DFT results

Sr3VPO8 (space group R3m)
functional: optB88-vdW
remark: doubtful
average electron effective mass: 5.36 m₀

Ca2Mn3O8 (space group C2/m, #12)
functional: DFT-r2SCAN
remark: not the ground state
largest local spin magnetic moment μ_spin: 2.668 μ_B
measured: ordered moment 2 μB (for Mn, 4 K, neutron powder diffraction)